Q: What does PBEsol on HSE06 bands+SOC give for zinc-blende ZnTe (+0.5% equibiaxial strain in (001))?
A: The electron mobility at 300 K (mean over directions) is 1425 cm²/(V s), the electron mobility at 300 K (in the strained plane, on average) is 1427 cm²/(V s), the electron mobility at 300 K (normal to the strained plane) is 1422 cm²/(V s), the hole mobility at 300 K (mean over directions) is 169.5 cm²/(V s), the hole mobility at 300 K (in the strained plane, on average) is 162.4 cm²/(V s) and the hole mobility at 300 K (normal to the strained plane) is 183.8 cm²/(V s).
Experimentally, ZnTe (F-43m) has a hole mobility of 0.01 m²/(V s) (300 K, p-type). Experimentally, unstrained ZnTe (sphalerite, F-43m) has an electron mobility of 340 cm²/(V s) (298 K).

Q: What does PET-OMat-S (machine-learned potential) give for fluorite-type CoSi2 (space group Fm-3m) (-1% uniaxial strain along [001])?
A: The volume is 13 Å³ per atom.
Experiment gives unstrained CoSi2 (Fm-3m) a volume of 12.87 Å³/atom (diffraction).

Task: estimate the PBEsol result for tetragonal LaSF (space group P4/nmm).
Answer: lowest optical phonon at the zone centre (negative if imaginary) 89.92 cm⁻¹, mean lattice thermal conductivity at 300 K 4.771 W/(m K), lattice thermal conductivity across the c axis at 300 K 4.864 W/(m K), lattice thermal conductivity along the c axis at 300 K 4.586 W/(m K) and mean lattice thermal conductivity at 300 K with a single isotope of each element 4.776 W/(m K)

Q: What does LDA give for BaAgSF (space group P4/nmm)?
A: The electron effective mass is 0.34 electron masses.

Task: estimate the Stillinger-Weber (force field) result for zinc-blende CdS (space group F-43m) (-1.2% biaxial strain in the (001) plane).
Answer: energy relative to the unstrained cell 2.734 meV/atom and mean in-plane stress, positive in tension -1.494 GPa

Q: What does PET-OMat-S (machine-learned potential) give for hexagonal La2O3?
A: The mean lattice thermal conductivity at 300 K is 2.754 W/(m K), the lattice thermal conductivity across the c axis at 300 K is 2.819 W/(m K), the lattice thermal conductivity along the c axis at 300 K is 2.626 W/(m K) and the mean lattice thermal conductivity at 300 K with a single isotope of each element is 2.755 W/(m K).

Task: estimate the PET-OMat-S (machine-learned potential) result for orthorhombic VWSi4 (space group Cmmm).
Answer: bulk modulus 190 GPa

Q: What does PBEsol give for rhombohedral NaN3?
A: The formation energy is -0.2 eV per atom.
Measurements on it find a formation enthalpy of 21.25 kJ/mol (298 K).

Task: estimate the PBEsol result for wurtzite ZnS (uniaxial strain ε = +1.6% along [0001]).
Answer: transverse speed of sound in a polycrystal 2.858 km/s and elastic Debye temperature 354.4 K
Experimentally, unstrained ZnS (sphalerite, F-43m) has a transverse speed of sound of 2.56 km/s and a Debye temperature of 310 K.

Q: What does PBE+SOC give for zinc-blende AlSb (+1.5% equibiaxial strain in (001))?
A: The energy relative to the unstrained cell is 3.187 meV/atom and the mean in-plane stress, positive in tension is 1.123 GPa.

Q: What does PBEsol give for LaScO3 (space group P-6m2)?
A: The hole mass (harmonic mean over directions) is 1.489 m_e, the shear modulus (Hill average) is 37.38 GPa, the Young's modulus (Hill average) is 101.3 GPa, the elastic constant C11 is 157.1 GPa and the elastic constant C12 is 103.9 GPa.

Task: estimate the r2SCAN result for AlBNAs (space group R3m).
Answer: formation energy -0.7 eV per atom

Q: What does LDA give for ZrSc2B6 (space group R-3m)?
A: The bulk modulus is 228 GPa.

Task: estimate the PBEsol result for Ba-I.
Answer: density of states within about 0.2 eV of the Fermi level 1.229 states/eV per atom, mean Fermi velocity 3.985 10⁵ m/s, shear modulus (Hill average) 6.43 GPa, Young's modulus (Hill average) 15.61 GPa, elastic constant C11 12.71 GPa and elastic constant C12 7.26 GPa
When Ba (Im-3m) is measured, the shear modulus is 5 GPa, the Young's modulus is 13 GPa (bcc), the C11 is 12.6 GPa (single crystal) and the C12 is 8 GPa (single crystal).

Task: estimate the PET-MAD-S 1.6 (machine-learned potential) result for cubic Ca4S3O (space group Pm-3m).
Answer: bulk modulus 66 GPa

Q: What does PBEsol give for tetragonal ScAl2N3 (space group I-4m2)?
A: The formation energy is -1.5 eV per atom.

Task: estimate the GW (G0W0 from PBE) result for tetragonal B2AsBi (space group P-4m2).
Answer: computed band gap 0.8 eV

Q: What does r2SCAN give for A15 Nb3Sn (+1.5% equibiaxial strain in (001)) (remark: doubtful)?
A: The energy relative to the unstrained cell is 1.089 meV/atom.

Q: What does PBEsol give for cubic BAs (space group F-43m) (under biaxial strain of +2.4% in the (111) plane, other dimensions fixed)?
A: The mean distance to the nearest neighbour is 2.078 Å, the shortest distance from B to its first shell of neighbours is 2.078 Å and the longest distance from B to its first shell of neighbours is 2.108 Å.

Task: estimate the rSCAN result for trigonal GaAl2N3 (space group P3m1) (-2% equibiaxial strain in (0001)).
Answer: energy relative to the unstrained cell 14.22 meV/atom and mean in-plane stress, positive in tension -10.86 GPa

Task: estimate the PBEsol result for tetragonal ordered Ga0.25Al0.75Sb (space group I-42m) (remark: without LO-TO splitting).
Answer: highest zone-center phonon 327 cm⁻¹

Q: What does LDA give for tetragonal CuAgAl2S4 (space group I-4)?
A: The formation energy is -0.9 eV per atom.

Task: estimate the HSE06@PBE result for ZnAl2O4 spinel (space group Fd-3m).
Answer: computed band gap 6.0 eV

Task: estimate the PBEsol result for Ti3AlC (space group Pm-3m) (-1.5% biaxial strain in the (001) plane).
Answer: volume 14 Å³ per atom